Simulation summary

Ga2Mg3P4 [No. 15], P = 6 GPa; GW (G₀W₀@HSE06); computed energy band gap: 1.40 eV
Cu2PtCo2 [No. 166]; r2SCAN-L; computed energy band gap: 0.00 eV
HgPdF6 [No. 148]; PBE0; computed energy band gap: 4.24 eV
InHgTeI [No. 156], (0001)-plane biaxial strain: +1.6%, cell clamped out of plane; DFT (LDA); computed energy band gap: 0.45 eV
Ga2CoIr [No. 123]; DFT-HSE06; computed energy band gap: 0.00 eV
TaZr3Se8 [No. 166]; DFT-HSE06; computed energy band gap: 0.00 eV
UPbBa2O6 [No. 225]; DFT-PBEsol; computed energy band gap: 1.09 eV
Co5Fe [Cmmm]; DFT-PBEsol; computed energy band gap: 0.00 eV
SnHf2S5Se [No. 156], under biaxial strain of +1.5% in the (0001) plane; HSE06+D3; computed energy band gap: 1.45 eV
L12 Fe3Pt [Pm-3m], +1.5% uniaxial strain along [110]; DFT-r2SCAN; computed energy band gap: 0.00 eV
Ru3CoAl4 [Cmmm]; DFT-HSE06; computed energy band gap: 0.00 eV
Nb6Co [No. 139], uniaxially strained by +1.5% along [001]; DFT-PBEsol; computed energy band gap: 0.00 eV
Pt3Fe8Mn [No. 10]; DFT-PBEsol (remark: not the ground state); computed energy band gap: 0.00 eV
Nb2PtS6 [No. 12], under biaxial strain of +2.4% in the (001) plane; GAM; computed energy band gap: 0.00 eV
BaNiO2 [P3121], on the lattice of BaZnO2; DFT-PBEsol (remark: doubtful: the gap is so narrow that the bands may be crossed or inverted); computed energy band gap: 0.03 eV
TiS [P-6m2], at 8 GPa; GW (G₀W₀@PBE); computed energy band gap: 0.00 eV
NaB6C [No. 38], (001)-plane biaxial strain: +3%, cell clamped out of plane; DFT-HSE06; computed energy band gap: 2.35 eV
CdNa4As2 [No. 166], under biaxial strain of -1.2% in the (0001) plane; TASK; computed energy band gap: 1.89 eV
MoBaSe4 [No. 88]; DFT (LDA); computed energy band gap: 0.56 eV
C28H26Ge2 [No. 2]; DFT (LDA); computed energy band gap: 0.96 eV
CSe2 (carbon diselenide) [No. 205], P = 2 GPa; DFT (LDA); computed energy band gap: 1.64 eV
palmierite-type Mo2PbK2O8; DFT-HSE06; computed energy band gap: 4.55 eV
Ge3Bi2Te6 [No. 160]; DFT-HSE06; computed energy band gap: 0.00 eV; vs measured: Ge3Bi2Te6 (R-3m): band gap 0.24 eV (0 K, intrinsic conductivity against temperature)
PbSnPd6In4 [No. 12], under biaxial strain of -0.5% in the (100) plane; DFT-PBEsol; computed energy band gap: 0.00 eV
CdLiCsSe2 [No. 13]; M05-2X; computed energy band gap: 5.26 eV
NbNaS2 [No. 187]; r2SCANh+SOC; computed energy band gap: 1.07 eV
Hf2Fe2Zn [Immm]; PBEsol+DMFT; computed energy band gap: 0.00 eV
SbNiH6 [No. 148], P = 3 GPa; DFT-HSE06; computed energy band gap: 0.00 eV
Hg2PbSeTe2 [No. 156], P = 2 GPa; TPSSh; computed energy band gap: 0.00 eV
BaBe2ZnB2O6F2 [P-3], at 8 GPa; GLLB-SC; computed energy band gap: 8.94 eV
C5H6IN3O2 [No. 19], P = 2 GPa; HSE06+D3(BJ); computed energy band gap: 2.56 eV; vs measured: C5H6IN3O2 (P212121) at ambient pressure: optical gap 2.53 eV (UV-Vis transmission cutoff)
ZnCdHgSe3 [No. 44]; DFT-r2SCAN; computed energy band gap: 0.56 eV